DFT results

Al₃Sc₂Ta₂ in No. 191, +0.5% biaxial strain in the (0001) plane | DFT-PBE | electronic DOS in a window of about ±0.2 eV centered on the Fermi energy 0.578 states/eV per atom
Rh₂Y in No. 227, -1.5% biaxial strain in the (001) plane | DFT-PBEsol | average volume per atom 17.0 A^3/atom; vs experiment: unstrained Rh2Y (Fd-3m): volume 17.49 Å³/atom (diffraction)
AuCr₂GaO₄ in No. 12, +1% biaxial strain in the (001) plane | SevenNet-0 (machine-learned potential) (remark: not the ground state) | average volume per atom 12.1 A^3/atom
MoN₂V in No. 187, +2% biaxial strain in the (0001) plane, other dimensions held | DFT-r2SCAN | theoretical VBM–CBM gap 0.00 eV
IrO₄Ta in No. 65 | DFT-PBE | Debye temperature Θ_D from the average sound velocity 388.6 K
Pd₂Si in No. 139 | DFT-r2SCAN | average volume per atom 15.4 A^3/atom; vs experiment: Pd2Si (P-62m): volume 13.94 Å³/atom (diffraction)
CMo₂Nb₂P₃ in No. 156 | PET-MAD-S 1.6 (machine-learned potential) | bulk elastic modulus 199 GPa
Ag₂CuSn in No. 156 | vdW-DF-C09 | E_form 0.19 eV atom⁻¹
GeSb₂Te₄, freestanding sheet | DFT-HSE06 | theoretical VBM–CBM gap 1.09 eV
double perovskite Ba₂O₆WZn | DFT-PBEsol (remark: doubtful) | hole effective mass m_h* harmonically averaged over directions 0.819 mₑ
CoGeNiSi in No. 4, +0.8% biaxial strain in the (001) plane | DFT-PBE | average volume per atom 12.0 A^3/atom
Ga₂NiSe₄ in No. 121, -0.5% biaxial strain in the (001) plane | SevenNet-0 (machine-learned potential) | average volume per atom 23.8 A^3/atom
cuprite Cu₂O | AM05 | lowest optical phonon frequency at Γ (imaginary shown as negative) 68.13 1/cm
Al₅AsSb₄ in No. 160 | PET-OMAD-S (machine-learned potential) | Voigt–Reuss–Hill shear modulus 29.56 GPa | VRH Young's modulus 74.90 GPa | C11 97.82 GPa | C12 32.71 GPa | C13 28.96 GPa | C33 104.9 GPa
Al₄SSe₃ in No. 156, -0.5% biaxial strain in the (0001) plane | GW (G0W0@PBE) | theoretical E_g (direct) 3.449 eV
CdPb₃SeTe₃ in No. 123 | DFT-r2SCAN (remark: doubtful: it includes the strain energy of another functional's geometry) | E_form -0.46 eV atom⁻¹